KICl2 (P21/c): calculated and measured properties

Volume: calculated: r2SCAN+rVV10 32.1 Å³/atom | lab: 33.47 Å³/atom (diffraction)